Compound  Symmetry  System  experimental value  Functional  Remark  Result
RbO4I  F-43m  -  RbO4I (I41/a): highest zone-centre phonon = 853.3 cm⁻¹ (powder, 293 K, Raman)  DFT-PBE  without LO-TO splitting  top optical phonon 801 cm⁻¹
WMoSi4  Cmme  -2% biaxial strain in the (010) plane  -  DFT-PBEsol  -  volume 13 Å³ per atom
monoclinic Pb4CdSe3Te2  Cm  -  -  DFT-PBE  -  density 7.760 g/cm³; mean distance to the nearest neighbour 3.079 Å; lattice constant a 7.651 Å; lattice constant b 4.437 Å; lattice constant c 18.24 Å; β of the conventional cell 97.89 °
ferroelectric orthorhombic HfO2  -  +0.8% strain applied along the [010] axis  unstrained HfO2 (P21/c): volume = 11.53 Å³/atom (diffraction)  PET-MAD-S 1.6+D3(BJ) (machine-learned potential)  -  volume 11 Å³ per atom
monoclinic ordered Hf0.25Zr0.5Ti0.25Si  Pm  biaxially strained by -1% in the (001) plane  -  PET-OMAD-S (machine-learned potential)  -  volume 16 Å³ per atom
orthorhombic Nb3MoN4  Pmm2  -  -  DFT-PBE  -  density of states within about 0.2 eV of the Fermi level 0.278 states/eV per atom
monoclinic Y2CoCrO6  P2_1/c  -  -  PBE+U  -  volume 11 Å³ per atom
B3 ZnO  -  -  band gap = 3.27 eV (zinc blende)  GW (G0W0@PBE)  -  computed band gap 1.7 eV
MgAg2SnS4  I-4  -  -  DFT-PBE  -  hole mass (harmonic mean over directions) 0.388 m_e
Mo6NiS8  R-3  -  -  DFT-PBEsol  -  energy of formation -0.7 eV per atom
monoclinic RuPtNi2Ge4  Pm  biaxially strained by +2.4% in the (001) plane  -  PW91  -  density of states within about 0.2 eV of the Fermi level 0.336 states/eV per atom
rhombohedral ordered GaAs0.6Sb0.4  R3m  biaxially strained by +1% in the (0001) plane  -  DFT-PBE  -  energy relative to the unstrained cell 1.718 meV/atom; mean in-plane stress, positive in tension 1.121 GPa